GGA-PBE gives Hf3Zr2N5 in R-3m an average volume per atom of 11.9 Å³ per atom.
PET-OMat-S (machine-learned potential) predicts that Al5P2As3 in R3m, rhombohedral has an average volume per atom of 22.4 Å³ per atom.
Experimentally, Bi7Cs3Se12 (Cm) has a volume of 33.29 Å³/atom (293 K, diffraction). GGA-PBEsol predicts that Bi7Cs3Se12 in Cm, monoclinic has an average volume per atom of 32.5 Å³ per atom.
MACE-MPA-0 (machine-learned potential) predicts that Ni2GeSi in P2_1/m, monoclinic (-1.6% biaxial strain in the (100) plane) has an average volume per atom of 12.7 Å³ per atom.